Task: estimate the LAK result for H6PtSr2 (space group Cmce).
Answer: calculated minimum direct energy gap 1.764 eV

Q: What does rev-vdW-DF2 give for TlInCl6 (space group C2)?
A: The formation energy per atom is -1.03 eV atom⁻¹.

Task: estimate the PBEsol result for neutral antisite Ge on the Si sublattice (next to 3 C and 1 Ge) in C2GeSi3 (space group C222) (24-site supercell).
Answer: mean density of states in a window of roughly ±0.4 eV centred on EF 0.115 states/eV per atom

Q: What does HSE12 give for HfTiO4 (space group Pnc2)?
A: The calculated largest gap near EF is 5.385 eV and the calculated E_gap (HOMO-LUMO) is 5.385 eV.
Experiment gives HfTiO4 (orthorhombic, Pbcn) an optical gap of 3.42 eV (nanostructure, nanocrystalline sputtered film, allowed indirect transition, optical transmission).

Task: estimate the r²SCAN+SOC result for Si2Ta2W (100) (space group P4/mbm) (13.1 Å thick film) (remark: doubtful: it includes the strain energy of another functional's geometry).
Answer: surface energy σ 2.48 J/m²

Task: estimate the r²SCAN result for Cu3Mg2P (10-10) (space group P63/mmc) (8.6 Å thick film).
Answer: calculated Eg 0.00 eV

Task: estimate the EAM (force field) result for CuNi (001) (space group C2/m) (8.5 Å thick film).
Answer: surface energy σ 1.73 J/m²

Q: What does HSE06 give for a neutral In vacancy (site 3 of 3) in In3MgSc4 (space group Pmma) (32-site supercell)?
A: The mean density of states in a window of roughly ±0.4 eV centred on EF is 0.608 states/eV per atom.

Task: estimate the HSE12 result for an ultrathin sheet of MnO6Pd2 (space group P-31m) (2 ML).
Answer: electron band mass 0.82 m0

Task: estimate the PBEsol result for the (110) surface of Co3Ni2Al5 (space group P4/mmm) (8.0 Å film).
Answer: WF 4.90 eV

Task: estimate the HSE06 result for Se substituting for S (site 2 of 2) in AgGaS2 (space group Pna21) (1 in 16).
Answer: a 6.704 Å, b 8.096 Å, length of lattice vector c 6.500 Å, mean dopant–neighbour distance over the 4 closest atoms 2.535 Å and change in average atomic volume 0.908 %

Task: estimate the r²SCAN result for InRu2Y3 (space group P4/mmm).
Answer: atomic volume 21.9 Å^3/atom

Q: What does HSEsol+SOC give for PtSeSn (100) (space group Pca21) (6.3 Å thick film)?
A: The ionization potential (IP) is 4.74 eV.

Q: What does r²SCAN give for the (11-20) surface of Y2InP (space group R-3m) (3.9 Å film)?
A: The WF is 3.26 eV.

Task: estimate the r²SCAN result for hafnium(IV) silicate (space group I41md).
Answer: atomic volume 10.1 Å^3/atom
In experiments on HfSiO4 (I41/amd), the volume is 10.73 Å³/atom (diffraction).

Task: estimate the PET-OMat-S (machine-learned potential) result for Sr substituting for Na in CsRbNa2Se2 (space group P4mm) (1 in 8).
Answer: substitution energy -0.08 eV

Task: estimate the PBEsol result for Ti at the vanadium position (site 2 of 3) in AlV5 (space group C2/m) (1 of 20 replaced).
Answer: mean density of states in a window of roughly ±0.4 eV centred on EF 1.099 states/eV per atom

Task: estimate the r²SCAN result for PtCu (space group Pmc21).
Answer: atomic volume 13.5 Å^3/atom

Task: estimate the BEEF-vdW result for nickel tungsten oxide (010) (space group P21/c) (7.0 Å thick film).
Answer: total magnetic moment per atom 0.33 Bohr magnetons per atom

Q: What does OFR2 give for Fe3InPt4 (space group Pmmm)?
A: The mean density of states in a window of roughly ±0.4 eV centred on EF is 0.657 states/eV per atom, the spin polarization around the Fermi energy is -51.73 % and the maximum local spin moment is 3.094 μ_B.

Q: What does HSE06 give for Hg3Te5Zn2 (010) (space group Imm2) (11.2 Å thick film)?
A: The calculated Eg is 1.53 eV.

Task: estimate the SG4 result for P5Sb (001) (space group P21/m) (5.4 Å thick film).
Answer: E_vac − E_CBM 4.36 eV

Q: What does TM give for neutral antisite Te on the As sublattice (site 2 of 2) in As3BiLa6Te2 (space group P-1) (36 atoms per supercell, pure elements as reference) (remark: doubtful: it includes the strain energy of another functional's geometry)?
A: The formation enthalpy is -0.08 eV.

Task: estimate the PBEsol result for sanguite (potassium trichloridocuprate(II)) (remark: not the ground state; doubtful).
Answer: total magnetic moment per atom 0.20 Bohr magnetons per atom